DFT results

According to PBE+D3(BJ), ordered Mg₀.₂₅Zn₀.₇₅Sn₀.₅Si₀.₅N₂ (C2) has a computed direct gap Eg,dir of 1.667 eV.

According to DFT-PBEsol, xenotime-type ScPO₄ (-0.75% uniaxial strain parallel to [110]) has a computed direct gap Eg,dir of 4.965 eV.

According to DFT-PBE, an isolated sheet of ScBiSb₂Te₆ (in-plane strain: +1%, biaxial) has a computed direct gap Eg,dir of 1.138 eV.

According to DFT-HSE06, TaVO₅ (Pnma) (under biaxial strain of -3.6% in the (001) plane, other dimensions fixed) has a computed direct gap Eg,dir of 3.519 eV.

At the HSE06@PBE level, MgZrF₆ (Fm-3m) (at a pressure of 5 GPa) shows a computed direct gap Eg,dir of 9.678 eV.

According to DFT-HSE06, an isolated sheet of ordered HfS₁.₅Se₀.₅ has a computed direct gap Eg,dir of 1.841 eV.

According to DFT-PBEsol, cubic BaTiO3 (Pm-3m) has a computed direct gap Eg,dir of 1.888 eV. Experimentally, it has a band gap of 3.41 eV (thermal gap from high-temperature equilibrium conductivity (above 600 C), conductivity minimum vs PO2).

According to DFT-PBEsol, Pb₂SnTiO₆ (Fm-3m) has a computed direct gap Eg,dir of 2.575 eV.

According to GW (G0W0 from PBE), ordered AgCl₀.₅Br₀.₅ (P3m1) has a computed direct gap Eg,dir of 2.299 eV.

According to DFT-r2SCAN, ZrTiCo2As2 (P-4m2) has a computed direct gap Eg,dir of 1.490 eV.

According to DFT-HSE06, InGaS₃ (P6₃/mmc) has a computed direct gap Eg,dir of 0.898 eV. In the lab, InGaS3 (P61) shows a band gap of 2.73 eV (imaging spectroscopic ellipsometry).

According to DFT-PBE, Zn₄InScO₇ (P6₃/mmc) has a computed direct gap Eg,dir of 1.216 eV.

At the GW (G0W0 from PBE) level, antifluorite Na₂Se shows a computed direct gap Eg,dir of 3.458 eV.

According to DFT-PBE, half-Heusler TiCoSb (F-43m) ((111) plane strained biaxially by +1.2%) has a computed direct gap Eg,dir of 1.631 eV.

At the HSE06@PBE level, an isolated sheet of ordered MoS₁.₅Se₀.₅ (in-plane strain: -0.5%, biaxial) shows a computed direct gap Eg,dir of 2.290 eV.

According to DFT-PBE, ordered Hf₀.₅Zr₀.₅Ge₀.₅Si₀.₅O₄ (I-4) has a computed direct gap Eg,dir of 4.368 eV.